DFT results

compound & symmetry & system & measured & method & remark & result \\
\hline
ScSe & P6_3/mmc & - & - & r²SCAN & - & C13 71.48 GPa; C33 158.7 GPa; C44 75.11 GPa; Poisson's ratio νH in the Hill approximation 0.248; longitudinal wave velocity of the polycrystalline aggregate 5.629 km s⁻¹; transverse wave speed cT in a polycrystalline solid 3.260 km s⁻¹ \\
AlGa3O6 & Cm & - & Al0.5Ga1.5O3 (alloy, monoclinic beta, C2/m): band gap = 5.15 eV (film, XPS energy loss onset) & PBEsol & - & theoretical E_gap 2.71 eV \\
LaSrPSe & R3m & - & - & vdW-DF2 & - & conduction-band effective mass 0.44 mₑ \\
LaKS2 & R-3m & - & LaKS2 (R-3m): band gap = 3.82 eV (doped, band edge in photoluminescence excitation) & HSE06 & - & theoretical E_gap 3.53 eV \\
SrCa2Ga & P4mm & - & - & PET-OMAD-S (machine-learned potential) & - & C44 17.16 GPa; Poisson's ratio νH in the Hill approximation 0.253; longitudinal wave velocity of the polycrystalline aggregate 3.638 km s⁻¹; transverse wave speed cT in a polycrystalline solid 2.092 km s⁻¹; Debye characteristic temperature from elastic data 213.0 K \\
GaHf2C & R-3m & +1.5% uniaxial strain along [11-20] & - & SevenNet-l3i5 (machine-learned potential) & - & strain-induced change in total energy 1.713 meV per atom; uniaxial stress (tension positive) 2.223 GPa \\
In2Ir2B & C2/m & - & - & HSE06 & - & atomic volume 15.8 Å³ per atom \\
MnCo2Ga3 & P4/mmm & -2.4% biaxial strain in the (110) plane & - & HLE17 & - & net magnetic moment μ 0.68 Bohr magnetons per atom \\
Ag2FePd3 & P4/mmm & - & - & GAM & - & net magnetic moment μ 0.65 Bohr magnetons per atom \\
Mg4CuAg3Al4 & P2/m & - & - & SevenNet-0 (machine-learned potential) & - & bulk modulus B 71 GPa \\
Al6NbZr & C2/m & - & - & AM05 & - & formation energy per atom -0.45 eV/atom \\
GeSi7 & I-42m & +3% biaxial strain in the (001) plane & - & Tersoff (force field) & - & atomic volume 20.9 Å³ per atom \\
TlIn4Br5 & Immm & - & - & HSE06 & - & atomic volume 37.8 Å³ per atom \\
Hf2Se4Br3Cl & P1 & - & - & PET-OMAD-S+D3(BJ) (machine-learned potential) & - & atomic volume 24.4 Å³ per atom \\
RuHf3N4 & Cmmm & - & - & r²SCAN+rVV10 & - & formation energy per atom -1.46 eV/atom \\
Cr7Nb & I4/mmm & - & - & r²SCAN & - & theoretical density 7.789 g/cm³; mean distance to the closest neighbouring atom 2.490 Å; a 4.092 Å; unit cell dimension c 11.63 Å; mean bond length between the Nb site and its 8 nearest neighbours 2.544 Å \\
In2ScN3 & P3m1 & -1% biaxial strain in the (0001) plane & - & HSE06 & - & theoretical minimum direct band gap 1.679 eV \\
CaSr & R-3m & on the lattice of BaCa & - & PBEsol & - & basal-plane resistivity scaling figure of merit (ρ0λ) 18.41 10⁻¹⁶ Ω m²; product of resistivity and electron mean free path along the c direction 18.17 10⁻¹⁶ Ω m² \\
LaMgGe2 & P4/mmm & - & - & MACE-MPA-0 (machine-learned potential) & - & polycrystalline shear modulus in the Voigt-Reuss-Hill approximation 33.66 GPa; E_Hill 83.58 GPa; C11 80.66 GPa; C12 32.07 GPa; C13 39.02 GPa; C33 111.1 GPa \\
Rb2AuCl & R-3m & - & - & LDA & - & theoretical minimum direct band gap 2.990 eV \\
GaZr4C2P & P-6m2 & - & - & r²SCAN & - & atomic volume 16.4 Å³ per atom \\
Ti3N & R-3c & - & - & r²SCAN & without LO-TO splitting & highest-frequency Γ mode without LO–TO splitting 583 cm-1 \\
cubic perovskite TaKO3 & - & +0.75% biaxial strain in the (110) plane & - & r²SCAN & - & strain-induced change in total energy 1.698 meV per atom; average of the two in-plane principal stresses (tension taken as positive) 3.081 GPa \\
Rh2LaB2C & I4/mmm & - & - & HSE06 & - & lowest zone-center optical phonon frequency (negative if imaginary) 109.8 cm-1 \\